Computed values

* ordered CdBr₀.₇₅Cl₁.₂₅ (Pm): HISS (remark: doubtful: it includes the strain energy of another functional's geometry) ΔE_mix vs. R3̄m CdBr₂ and R3̄m CdCl₂ 2.511 meV/atom
* B₃N₂P (I4̄m2): PBEsol on HSE06 bands with spin–orbit coupling directionally averaged electron mobility at 300 K 485.9 cm²/(V s), μe in the basal plane at 300 K 447.1 cm²/(V s), mobility of electrons parallel to the c axis at T = 300 K 563.6 cm²/(V s), electron mobility along the stress direction at 300 K 447.1 cm²/(V s), mean electron mobility transverse to the applied stress at 300 K 505.3 cm²/(V s), Tr(μh)/3 at T = 300 K 171.7 cm²/(V s)
* SrPbO3 (R-3): r2SCAN+rVV10 cell volume per atom 15.7 A^3/atom [experiment: SrPbO3 (Pnma): volume = 14.54 Å³/atom (diffraction)]
* RbYIn₂F₆ (R3), pressurized to 3 GPa: HSE06 lowest Γ-point phonon frequency excluding acoustic modes (imaginary reported as negative) 30.52 cm⁻¹
* Ba₂OTe (P4/nmm), shear strain of +4.5% between the [001] and [100] directions: r2SCAN calculated direct band gap 2.185 eV [experiment: Ba2OTe (P4/nmm): optical gap = 2.93 eV (for light polarised perpendicular to c, at an unstated temperature, by optical absorption, on a thin flake of a single crystal)]
* Na5HBr3F (Cm): HSE06 formation energy per atom -1.58 eV per atom
* SbGa₃P₄ (P3m1): HSE06 electronic density of states near the Fermi level (within about 0.2 eV) 0.152 states/eV per atom
* Fe₃Zn (P6̄m2): MVS calculated bandgap energy 0.00 eV
* ordered V₅In₀.₅Ga₀.₅ (C2/m), -2% isotropic strain within the (100) plane: r2SCAN (remark: without LO-TO splitting) highest phonon wavenumber at q = 0 (without LO–TO splitting) 334 cm⁻¹
* RbAlAsH (P3m1): r2SCAN formation energy per atom -0.59 eV per atom
* Cs₃Au₂Cl (Immm): PBEsol isotropic aggregate VS 0.990 km/s, Debye temperature (elastic) 93.52 K
* Y2SiBr2 (R-3m): r2SCAN+D3(BJ) cell volume per atom 28.5 A^3/atom